{"compound": "AlBAs2", "space_group": "P-4m2", "method": "GGA-PBEsol", "mean atomic volume [Å³ per atom]": 18.0}
{"compound": "rock-salt SrTe", "space_group": "Fm-3m", "method": "GW (G0W0 from PBE)", "theoretical smallest valence-to-conduction band gap at the same k-point [eV]": 3.670, "experiment": "smallest direct gap = 3.6 eV (optical spectroscopy)"}
{"compound": "GaB₃P₄", "space_group": "#215", "method": "PET-OMAD-S (machine-learned potential)", "longitudinal wave velocity of the polycrystalline aggregate [km/s]": 8.690, "transverse wave speed c_T in a polycrystalline solid [km/s]": 5.232, "Debye temperature Θ_D from the average sound velocity [K]": 723.8}
{"compound": "KCdSb", "space_group": "#129", "method": "PET-OMAD-S (machine-learned potential)", "incompressibility [GPa]": 23}
{"compound": "hcp Cd", "space_group": "#194", "method": "revPBE+D3(BJ)", "ab-plane ρ × λ [10⁻¹⁶ Ω m²]": 12.78, "ρ × λ parallel to the c axis [10⁻¹⁶ Ω m²]": 10.56}
{"compound": "SiO₂", "space_group": "#9", "system": "at 6 GPa", "method": "HSE06@PBE", "theoretical bandgap energy [eV]": 7.97, "experiment": "SiO2 (P3221): optical gap = 8.5 eV (the onset of absorption, not the exciton's peak, at 80 K, by optical absorption, on a single crystal)"}
{"compound": "fluorite-type CoSi₂", "system": "-1% uniaxial strain along [110]", "method": "GGA-PBEsol", "remark": "without LO-TO splitting", "highest phonon wavenumber at q = 0 (without LO–TO splitting) [1/cm]": 348}
{"compound": "ordered InSb₀.₇₅As₀.₂₅", "space_group": "#215", "method": "DFT-LDA", "remark": "doubtful: it includes the strain energy of another functional's geometry", "heat of formation [eV/atom]": -0.11}
{"compound": "half-Heusler HfNiSn", "system": "+3.6% biaxial strain in the (001) plane", "method": "GGA-PBEsol", "lowest zone-center optical phonon frequency (negative if imaginary) [1/cm]": 144.8, "κ_l,avg (300 K) [W m⁻¹ K⁻¹]": 11.96, "κ_ph(300 K) perpendicular to the c axis [W m⁻¹ K⁻¹]": 10.73, "κ_L along the c axis at 300 K [W m⁻¹ K⁻¹]": 14.41, "direction-averaged lattice contribution to the thermal conductivity at 300 K with every element isotopically pure [W m⁻¹ K⁻¹]": 12.37, "experiment": "unstrained HfNiSn (F-43m): thermal conductivity = 6.7 W/(m K) (300 K), thermal conductivity = 12 W/(m K) (300 K); unstrained HfNiSn (half-Heusler, F-43m): thermal conductivity = 6.7 W/(m K) (298 K)"}
{"compound": "WMoSi", "space_group": "#160", "method": "GGA-PBEsol", "remark": "doubtful: the cell is unstable against strain in DFT", "elastic constant C11 [GPa]": 225.5, "elastic constant C12 [GPa]": 282.3, "elastic constant C13 [GPa]": 215.1, "elastic constant C33 [GPa]": 346.7, "elastic constant C44 [GPa]": 9.53}
{"compound": "ε-TiH₂", "method": "RPBE", "mean atomic volume [Å³ per atom]": 7.3, "experiment": "volume = 7.25 Å³/atom (diffraction)"}
{"compound": "fcc Ca", "space_group": "Fm-3m", "method": "r²SCAN", "mean atomic volume [Å³ per atom]": 43.2, "experiment": "volume = 43.34 Å³/atom (diffraction)"}
{"compound": "B2AsSb", "space_group": "R3m", "method": "GGA-PBEsol", "hole conductivity effective mass (directional harmonic mean) [m_e]": 0.222, "modulus of rigidity (Hill average) [GPa]": 101.2, "VRH-averaged elastic modulus E [GPa]": 236.5, "elastic constant C11 [GPa]": 261.5, "elastic constant C12 [GPa]": 51.26}
{"compound": "Ta₂VN₃", "space_group": "#174", "method": "GGA-PBEsol", "mean atomic volume [Å³ per atom]": 10.5}
{"compound": "Heusler LiPd₂Ge", "space_group": "#225", "method": "GGA-PBEsol", "heat of formation [eV/atom]": -0.62}
{"compound": "CdCS3", "space_group": "R-3c", "method": "r²SCAN", "density [g/cm3]": 3.626, "average nearest-neighbor distance [Å]": 1.904, "lattice parameter a [Å]": 6.027, "c-axis lattice parameter [Å]": 19.27, "avg. 1NN shell distance (S site) [Å]": 1.704}